Calculated properties

GeSe [R-3m] by r²SCAN+rVV10 → volume 23.7 Å³ per atom [measured: GeSe (Pnma): volume = 22.91 Å³/atom (diffraction)]
α-Hg3S2Cl2 [I213] by r²SCAN+rVV10 → volume 25.5 Å³ per atom [measured: volume = 25.52 Å³/atom (diffraction)]
Ga2SiTe [I-42d] by r2SCAN meta-GGA → volume 25.8 Å³ per atom
wurtzite-derived orthorhombic zinc tin nitride [Pna21] by r²SCAN+rVV10 → volume 13.3 Å³ per atom